First-principles data

Within LDA (VWN), CoPt₃ (space group Pm3̄m) is found to have a mean density of states in a window of roughly ±0.2 eV centred on EF of 1.383 states/eV per atom, a mean carrier speed at the Fermi energy of 3.376 10⁵ m/s, a degree of spin polarisation around EF of -39.66 % and a highest spin moment of any atom of 1.867 μ_B. In experiments on it, the ordered moment is 1.64 μB (for Co, polarized neutron diffraction).
Within DFT-PBEsol, Zn2Gd (space group Fd-3m) (remark: not the ground state) is found to have a mean density of states in a window of roughly ±0.2 eV centred on EF of 0.673 states/eV per atom, a degree of spin polarisation around EF of 23.61 % and a highest spin moment of any atom of 6.875 μ_B.